Simulation summary

| compound | space group | system | functional | remark | result | measured |
|---|---|---|---|---|---|---|
| C13H6F3I2N | P212121 | at p = 2 GPa | r²SCAN+D3(BJ) | - | average volume per atom 12.0 Å^3/atom | C13H6F3I2N (P212121) at ambient pressure: volume 13.91 Å³/atom (120 K, diffraction) |
| carbon dioxide (CO2) | P6222 | - | DFT (r2SCAN) | - | average volume per atom 8.0 Å^3/atom | CO2 (Pa-3): volume 14.82 Å³/atom (150 K, diffraction) |
| CaLaAuGa | P4/nmm | - | DFT (r2SCAN) | - | calculated band gap Eg 0.00 eV | - |
| scandium silver hafnium sulfide ScAgHfS4 | Imma | - | hybrid DFT (HSE06) | - | calculated direct gap Eg,dir 1.545 eV | - |
| Ta2CoPt2CuAl2 | P-4m2 | - | DFT (r2SCAN) | - | magnetization M 0.20 μB/atom | - |
| La4SiSbSe2 | Imma | - | DFT (PBEsol) | - | heat of formation -1.50 eV per atom | - |
| chromium tin oxide CrSn2O6 | P42/mnm | uniaxial strain ∥ [110]: -1.6% | MACE-MPA-0 (machine-learned potential) | - | average volume per atom 11.6 Å^3/atom | - |
| Co-Ag compound CoAg | R-3m | at p = 8 GPa | PBEsol+SOC | - | magnetization M 0.82 μB/atom | - |
| hafnium cobalt nickel germanide Hf4CoNi3Ge4 | I-42m | -2% (001) biaxial strain | DFT (r2SCAN) | - | density of electronic states g(E) within roughly 0.4 eV on either side of the Fermi level 0.540 states/eV per atom; E(ε) − E(0) 11.57 meV atom⁻¹; average in-plane normal stress (+ tensile, − compressive) -6.113 GPa | - |
| magnesium dicarbide (MgC2) | P42/mnm | +3% biaxial strain in (100), no Poisson relaxation | DFT-LDA | - | calculated band gap Eg 2.69 eV | - |
| gadolinium titanium oxide GdTiO3 | P63/mmc | - | hybrid DFT (HSE06) | - | largest local spin magnetic moment μ_spin 6.834 μ_B | - |
| K2AlGaS4 | C2 | - | TASK | doubtful | directionally averaged hole effective mass (harmonic mean) 2.572 m_0 | - |